Simulation summary

PET-MAD-S 1.6 (machine-learned potential) gives orthorhombic TaTiRu2 (Pccm) ((2,2) superlattice) an energy of formation of -0.28 eV/atom.
PET-OMAD-S (machine-learned potential) gives HfTiV4Mo2N4 (Pmm2) (1 + 1 superlattice) an energy of formation of -0.93 eV/atom.
DFT (PBEsol) gives monoclinic Mg4Ag6InHg (P2/m) ((1,1) superlattice) a density of states within about 0.4 eV of the Fermi level of 0.241 states/eV per atom.
WC predicts that orthorhombic SrFeO2 (Cmcm) has a density of states within about 0.4 eV of the Fermi level of 0.600 states/eV per atom, a spin polarisation near the Fermi level of -56.74 % and a largest spin moment on one atom of 3.048 μB. As measured, SrFeO2 (P4/mmm) has an ordered moment of 3.6 μB (for Fe, at 10 K, by neutron diffraction, on a powder).
r2SCAN meta-GGA gives trigonal Hg3ZnSe2Te2 (P3m1) a density of 7.273 g/cm³, a mean distance to the nearest neighbour of 2.641 Å, a lattice constant a of 4.424 Å, a lattice constant c of 14.55 Å and a mean distance from Se to its 4 nearest neighbours of 2.672 Å.
optB86b-vdW predicts that tetragonal Ta8MnFeP2 (P422) ((1,1) superlattice) has a density of states within about 0.4 eV of the Fermi level of 0.893 states/eV per atom, a spin polarisation near the Fermi level of -4.46 % and a largest spin moment on one atom of 0.600 μB.
DFT-LDA gives alpha-SnS (Pnma) (remark: doubtful: it includes the strain energy of another functional's geometry) an energy of formation of -0.55 eV/atom. Experiment gives it a formation enthalpy of -100 kJ/mol (298 K).
optB86b-vdW gives monoclinic MgHfNbC (P2/c) ((2,2) superlattice) a density of states within about 0.4 eV of the Fermi level of 0.590 states/eV per atom.
PET-OMat-S (machine-learned potential) gives orthorhombic LaAuCuGaSn (Pma2) ((2,2) superlattice) a volume of 21.5 Å³/atom.
PET-MAD-S 1.6 (machine-learned potential) predicts that Re2S2TeSe (Imm2) (1 + 1 superlattice) has a volume of 20.1 Å³/atom.
DFT (PBEsol) gives monoclinic CoNiCuSn (Pm) ((2,2) superlattice) a mean distance from Ni to its 12 nearest neighbours of 2.616 Å and a mean distance from Co to its 12 nearest neighbours of 2.612 Å.
rVV10 predicts that a freestanding sheet of MnSeTe (bilayer, parallel stacking, Se over Mn) (remark: doubtful) has a work function of 4.66 eV.
rev-vdW-DF2 gives rhombohedral AlGaB2N3Sb (R3m) ((1,1) superlattice) an energy of formation of -0.38 eV/atom.
r2SCAN+rVV10 predicts that a sheet of Mn2Ga2Se5 (two layers, turned 180°, Se over a deeper Se) has a theoretical band gap of 0.00 eV.
AM05 gives NaCl-type SrO a hole mass (harmonic mean over directions) of 0.836 m_e, a shear modulus (Hill average) of 62.18 GPa, a Young's modulus (Hill average) of 152.4 GPa, an elastic constant C11 of 182.9 GPa, an elastic constant C12 of 47.37 GPa and an elastic constant C44 of 58.72 GPa. Experiment gives it a shear modulus of 58.7 GPa, a Young's modulus of 143 GPa (cubic, polycrystal, 293 K, isotropic average from single-crystal data), a C11 of 173 GPa (NaCl type, single crystal, 298 K, adiabatic), a C12 of 45 GPa (NaCl type, single crystal, 298 K) and a C44 of 56 GPa (NaCl type, single crystal, 298 K).
r2SCAN meta-GGA gives monoclinic Pd2Pb2SeS (P21) ((4,4) superlattice) a volume of 21.6 Å³/atom.
HSE06 hybrid DFT predicts that scheelite-type BaWO4 (I41/a) has a theoretical band gap of 6.35 eV.
DFT (PBEsol) predicts that trigonal BaGaSb (P3m1) has an energy of formation of -0.71 eV/atom.
HSE06 hybrid DFT gives orthorhombic CdPbAsP (I212121) ((1,1) superlattice) (remark: doubtful: it includes the strain energy of another functional's geometry) an energy of formation of 0.01 eV/atom.
r2SCAN meta-GGA predicts that cubic Sr2Au (Fm-3m) has a volume of 37.1 Å³/atom.
HSE06+D3 predicts that a freestanding sheet of SiS2 (bilayer, 180° twist, S on top of S) has an electron affinity of 4.78 eV.
DFT (PBEsol) predicts that tetragonal Fe2CoPdNi4 (P4/mmm) ((1,1) superlattice) has a net moment of 1.27 μB/atom.
MACE-MPA-0 (machine-learned potential) gives monoclinic Bi2TaNbO8 (P2) ((1,1) superlattice) a bulk modulus of 94 GPa.
HISS predicts that tetragonal NiSiGe (P4/nmm) ((1,1) superlattice) has a bulk modulus of 153 GPa.